Computed values

LDA gives cristobalite-type AlPO4 in I-4 a mean atomic volume of 15.3 Å³ per atom. Experiment gives AlPO4 (P3121) a volume of 12.89 Å³/atom (diffraction).
LDA gives rhombohedral NaRb2TlF6 in R-3 (-2.25% (0001) biaxial strain) a mean atomic volume of 15.7 Å³ per atom.
PBEsol gives TaMo in Fd-3m a mean atomic volume of 16.4 Å³ per atom.
HSE06 gives monoclinic Ag2In2TeSe3 in C2 a mean atomic volume of 29.7 Å³ per atom.
PBEsol predicts that Cd2Zn2STe3 in P3m1 has a mean atomic volume of 28.7 Å³ per atom.
PBEsol gives tetragonal Nb4Co3Ir in I4/mmm (ε_[110] = -4.5%, uniaxial) a mean atomic volume of 14.1 Å³ per atom.
MACE-MPA-0 (machine-learned potential) predicts that HfFeIrAl in F-43m has a mean atomic volume of 14.8 Å³ per atom.
MS0 predicts that tetragonal ScCoSi in P4/nmm has a mean atomic volume of 15.1 Å³ per atom.
r2SCAN+D3(BJ)-ATM gives cubic BaLu2Se4 in Fd-3m a mean atomic volume of 32.2 Å³ per atom. As measured, BaLu2Se4 (Pnma) has a volume of 27.54 Å³/atom (293 K, diffraction).
PBEsol predicts that Cs2GaCl5 in I4mm has a mean atomic volume of 33.4 Å³ per atom.
MACE-MPA-0 (machine-learned potential) predicts that cubic BSbO4 in F-43m has a mean atomic volume of 18.8 Å³ per atom.
HSE06 predicts that TiO in P-62m (+3% biaxial strain in the (0001) plane) has a mean atomic volume of 10.5 Å³ per atom. As measured, unstrained TiO (Fm-3m) has a volume of 9.89 Å³/atom (diffraction).
PBEsol gives rhombohedral Mg3Hg4S5Se2 in R3m a mean atomic volume of 25.1 Å³ per atom.
HSE03+SOC gives tetragonal Zr3Au2Cd in P4/mmm a mean atomic volume of 20.1 Å³ per atom.
r2SCAN predicts that orthorhombic Y2Fe4SnSi3 in Amm2 has a mean atomic volume of 16.9 Å³ per atom.
MACE-MPA-0 (machine-learned potential) gives MgCu2SiSSe3 in Cm a mean atomic volume of 21.7 Å³ per atom.